DFT results

PBE+D3(BJ) gives In4Se3S (space group P3m1) a cell parameter a of 3.986 Å, a lattice parameter c of 16.41 Å, a mass density of 5.355 g/cm3 and an avg. NN distance rNN of 2.624 Å.
PBE gives NbFePb2O6 (space group P4/mmm) (+2% uniaxial strain along [001]) (remark: not the ground state) a net magnetic moment μ of 0.41 μB per atom.
PBE predicts that TcO2 (space group I4_1/amd) has an electronic density of states near the Fermi level (within about 0.2 eV) of 0.824 states/eV per atom and a ΔE (vs. P21/c phase) of 277.3 meV per atom.
PBE predicts that L12 Cu3Au (-0.8% biaxial strain in the (001) plane) has an electronic density of states near the Fermi level (within about 0.2 eV) of 0.294 states/eV per atom, a strain-induced change in total energy of 0.658 meV per atom and an average in-plane stress (tensile positive) of -1.058 GPa.
rev-vdW-DF2 gives CrVAs2Cl2 (space group P-6m2) a mass density of 5.007 g/cm3, an avg. NN distance rNN of 2.425 Å, a cell parameter a of 3.064 Å, a lattice parameter c of 26.41 Å and an average nearest-neighbor distance at the 6-coordinate V site of 2.489 Å.
vdW-DF-cx predicts that VNbS4 (space group P-6m2) (-2.4% biaxial strain in the (0001) plane) has an electronic density of states near the Fermi level (within about 0.2 eV) of 0.621 states/eV per atom, a spin polarization around the Fermi energy of -14.50 % and a maximum spin magnetic moment on a single atom of 0.927 μB.
AM05 predicts that PNbSe4 (space group Cmmm) has a density of states at the Fermi energy of 0.385 states/eV per atom.
PBE predicts that Nb2ScKO6 (space group P4/mmm) has a wavenumber of the lowest-lying optical phonon at the Brillouin zone centre (negative if imaginary) of -160.4 cm⁻¹.
MACE-MPA-0 (machine-learned potential) predicts that Si (space group Ia-3) has a Voigt–Reuss–Hill shear modulus of 49.95 GPa, a Young's modulus (Voigt–Reuss–Hill average) of 119.9 GPa, an E − E(diamond structure) of 139.6 meV per atom, a Hill-averaged Poisson ratio of 0.200, a Vickers hardness (empirical model) of 7.542 GPa and a polycrystalline longitudinal sound velocity of 7.255 km/s. Experiment gives Si (Fd-3m) a shear modulus of 68.9 GPa, a Young's modulus of 162 GPa, a Poisson's ratio of 0.28 (298 K) and a longitudinal speed of sound of 9.1 km/s. Experiment gives Si (cubic, Fd-3m) a Knoop hardness of 1150 kgf/mm², or 11.28 GPa (298 K).
PBEsol gives TaNbCN (space group P3m1) (+2.4% biaxial strain in the (0001) plane) an electronic density of states near the Fermi level (within about 0.2 eV) of 0.452 states/eV per atom, an average band velocity magnitude at EF of 4.598 10⁵ m/s, a strain-induced change in total energy of 25.03 meV per atom and an average in-plane stress (tensile positive) of 15.21 GPa.
SevenNet-l3i5 (machine-learned potential) gives NaAuC2N2 (space group R-3) (at 7.5 GPa) a volume per atom of 14.5 A^3/atom.
HSE06 gives a two-dimensional crystal of SnSeTe (on the lattice of MoSeTe) (remark: doubtful: this k-mesh is coarse for a metal) a work function φ of 5.32 eV.
LDA+SOC gives rammelsbergite (NiAs2) (space group Pnnm) (-1.6% biaxial strain in the (001) plane) a theoretical Eg of 0.00 eV. In experiments on unstrained NiAs2 (β, rammelsbergite, marcasite type, Pnnm), the band gap is 0.05 eV (ceramic, thermal gap, approximate, from data at 400-500 K, resistivity vs temperature).
PET-OMat-S (machine-learned potential) gives FeBi2RuO6 (space group R3) (remark: without LO-TO splitting) a highest optical phonon frequency at Γ of 609 cm⁻¹.
PET-OMAD-S (machine-learned potential) predicts that PbGe (space group F-43m) has a Voigt–Reuss–Hill shear modulus of 9.97 GPa, a Young's modulus (Voigt–Reuss–Hill average) of 27.56 GPa, an elastic stiffness c11 of 45.04 GPa, an elastic stiffness c12 of 35.83 GPa, an elastic stiffness c44 of 16.62 GPa and a Hill-averaged Poisson ratio of 0.382.
PET-OMAD-S (machine-learned potential) gives Al5AuW2 (space group P4/mmm) a wavenumber of the lowest-lying optical phonon at the Brillouin zone centre (negative if imaginary) of 13.14 cm⁻¹.
HSE06@PBE predicts that Cd8SSeTe6 (space group Pmm2) (-1% biaxial strain in the (100) plane) has a theoretical Eg of 1.23 eV.
r²SCAN predicts that Zn2InAlO5 (space group P63/mmc) (+2% biaxial strain in the (0001) plane, other dimensions held) has a low-frequency dielectric constant of 10.2.
r²SCAN predicts that ZnMgGe2O6 (space group C2/c) has an average nearest-neighbor distance at the 4-coordinate Ge site of 1.767 Å.
PET-OMat-S (machine-learned potential) gives B2 YMg (space group Pm-3m) (started as CsCl type) a Voigt–Reuss–Hill shear modulus of 21.87 GPa, a Young's modulus (Voigt–Reuss–Hill average) of 55.45 GPa, an elastic stiffness c11 of 51.40 GPa, an elastic stiffness c12 of 34.00 GPa, an elastic stiffness c44 of 39.80 GPa and a Hill-averaged Poisson ratio of 0.268. In the lab, it shows a shear modulus of 26.8 GPa (Voigt average from measured stiffnesses), a C11 of 53.3 GPa, a C12 of 36.4 GPa and a C44 of 39 GPa.
SevenNet-0 (machine-learned potential) gives SnSi3 (space group Pmma) a volume per atom of 23.3 A^3/atom.
r2SCAN+D3(BJ) gives SnO (space group Pmn2_1) a theoretical Eg of 1.58 eV. Measurements on SnO (P4/nmm) find a band gap of 0.7 eV.
HSE06@PBE gives AlGa6InN8 (space group P-42m) a theoretical Eg of 2.54 eV.
PBE predicts that Zn3Sb2O8 (space group C2/c) has a formation energy of -1.22 eV/atom.